WC run on Ta2NbZrSi4 (Pmmm, orthorhombic), at 6 GPa finished: theoretical energy gap = 0.00 eV
PBE run on FeGaO3 (R32, rhombohedral), -1.2% biaxial strain in the (11-20) plane (remark: not the ground state; doubtful) finished: theoretical energy gap = 0.00 eV; vs measured: unstrained FeGaO3 (Pna21): band gap = 2.7 eV (approximate value, photocatalyst sample)
EAM (force field) run on ordered W0.75Mo0.25 (P2/m, monoclinic), -2.4% biaxial strain in the (100) plane finished: energy relative to the unstrained structure = 31.47 meV/atom, mean in-plane stress σ∥ (positive = tensile) = -13.48 GPa
PBE+D3(BJ) run on PbK2Br6 (P4/mnc, tetragonal) finished: theoretical min. direct gap = 0.766 eV
PET-MAD-S 1.6 (machine-learned potential) run on NbP (P63/mmc) (remark: doubtful: it relaxed to a cell whose proportions differ from the given one's by over 8%; without LO-TO splitting) finished: highest Γ-point phonon frequency = 411 cm^-1; vs measured: NbP (I41md): highest zone-centre phonon = 391 cm⁻¹ (single crystal, Raman at room temperature)
PBE run on Co8RhRu (P3m1, trigonal), -2% uniaxial strain along [11-20] finished: average volume per atom = 11.5 Å³ per atom
PBE run on TlScTe2 (P4/mmm) (remark: doubtful) finished: density of states within about 0.2 eV of the Fermi energy = 0.624 states/eV per atom
LDA run on PbTiO4 (Cmmm), -1.2% biaxial strain in the (001) plane finished: directionally averaged hole effective mass (harmonic mean) = 1.689 m_0, energy relative to the unstrained structure = 3.572 meV/atom, mean in-plane stress σ∥ (positive = tensile) = -3.696 GPa
PBE run on V2HgP4O14 (P-1, triclinic), -3% biaxial strain in the (010) plane (remark: doubtful) finished: energy relative to the unstrained structure = 9.358 meV/atom, mean in-plane stress σ∥ (positive = tensile) = -3.488 GPa
PBE run on O2-LiCoO2 (P63mc), -2.25% biaxial strain in the (0001) plane, other dimensions held finished: theoretical energy gap = 1.22 eV
PBEsol run on wurtzite AlN (P63mc, hexagonal), +2% uniaxial strain along [11-20] finished: mean transverse strain ε_trans = -0.530 %
PBE run on Sn2AuPd2Cu (P-3m1, trigonal), at 5 GPa finished: density of states within about 0.2 eV of the Fermi energy = 0.267 states/eV per atom
r2SCAN run on VNbO5 (Pnma, orthorhombic) finished: theoretical k-mesh bandgap (can be wider than the actual bandgap, values under 0.1 eV given as 0) = 2.15 eV
GFN1-xTB (tight binding) run on ZrSi7C8 (P3m1, trigonal) finished: conduction-band effective mass = 4.38 m_0
PBEsol run on TiSi2O6 (C222), +0.75% biaxial strain in the (001) plane (remark: without LO-TO splitting) finished: highest Γ-point phonon frequency = 1140 cm^-1
PET-OMat-S (machine-learned potential) run on ordered InSb0.5As0.5 (Cm, monoclinic), Cm order finished: average volume per atom = 33.0 Å³ per atom
PBEsol run on Hf2PbSrO6 (Fm-3m, cubic) (remark: doubtful) finished: directionally averaged hole effective mass (harmonic mean) = 1.450 m_0
LDA run on 4H-SiC (P63mc), +1.5% biaxial strain in the (0001) plane finished: energy relative to the unstrained structure = 8.244 meV/atom, mean in-plane stress σ∥ (positive = tensile) = 8.747 GPa
PBEsol run on FeRuSc2O6 (R3, rhombohedral) finished: density of states within about 0.2 eV of the Fermi energy = 0.563 states/eV per atom, spin polarization ratio near the Fermi energy = 37.13 %, highest spin moment of any atom = 3.539 μ_B
PBEsol run on MoSnSi (P3212), -2% biaxial strain in the (0001) plane finished: average volume per atom = 15.8 Å³ per atom
HSE06@PBE run on α-PbO, -0.5% biaxial strain in the (001) plane finished: theoretical energy gap = 1.92 eV; vs measured: unstrained PbO (α, P4/nmm): band gap = 1.96 eV (direct)
GW (G0W0 from PBE) run on KNbO3 (P4mm), +2.25% biaxial strain in the (001) plane, other dimensions held finished: theoretical min. direct gap = 3.333 eV
PBEsol run on Zn4ZrP2Sb2 (P4/mmm), on the lattice of Zn4ZrP2As2 finished: ⟨dNN⟩ = 2.438 Å, mean first-shell distance at the Sb site = 2.720 Å
r²SCAN+rVV10 run on ordered Ge0.5Si0.5C (P-4m2, tetragonal) finished: directionally averaged hole effective mass (harmonic mean) = 0.400 m_0
PBE run on HfZr3O8 (Amm2), +0.75% uniaxial strain along [010] finished: energy relative to the unstrained structure = 0.382 meV/atom, uniaxial stress (tension positive) = 1.495 GPa
PBEsol run on TaAs2 (C2/m, monoclinic), +0.8% biaxial strain in the (010) plane finished: distance from tantalum to the furthest atom in its first coordination sphere = 3.356 Å, lattice strain Δd/d0 of the (010) planes = -0.513 %
MACE-MPA-0 (machine-learned potential) run on TiCo2Ag (P4/mmm) finished: bulk elastic modulus = 172 GPa
PBEsol run on SiSe2 (P3121, trigonal), +1% biaxial strain in the (0001) plane finished: average volume per atom = 25.1 Å³ per atom; vs measured: unstrained SiSe2 (Ibam): volume = 28.25 Å³/atom (diffraction)
GW (G0W0 from PBE) run on diamond (C) finished: theoretical energy gap = 5.40 eV; vs measured: band gap = 5.5 eV (diamond, 300 K)
MACE-MPA-0 (machine-learned potential) run on PtPd2Ni3Si3 (Pm) finished: formation energy from the elements = -0.57 eV atom⁻¹
rVV10 run on GeBi3SbS7 (P3m1, trigonal) (remark: without LO-TO splitting) finished: highest Γ-point phonon frequency = 259 cm^-1
PBEsol run on Co3Pd3FeMn (P2/m, monoclinic), +4.5% biaxial strain in the (010) plane, other dimensions held finished: density of states within about 0.2 eV of the Fermi energy = 0.974 states/eV per atom, spin polarization ratio near the Fermi energy = -64.86 %, highest spin moment of any atom = 3.506 μ_B, mean in-plane stress σ∥ (positive = tensile) = 14.11 GPa